First-principles data

Mg₄HgS₅ [#82] by DSH -> calculated minimum direct band gap 4.129 eV
Sn₂Rh [#64] by HSE12 -> average volume per atom 20.1 A^3/atom [measured: Sn2Rh (I4/mcm): volume = 19.37 Å³/atom (diffraction)]
La4Ta2O11 [P-1] by r²SCAN (remark: doubtful) -> hole eff. mass (directional harmonic avg.) 2.659 mₑ
Sn₃CdMg₂O₆ [#8] by r2SCAN+D3(BJ) -> effective mass of electrons 0.29 mₑ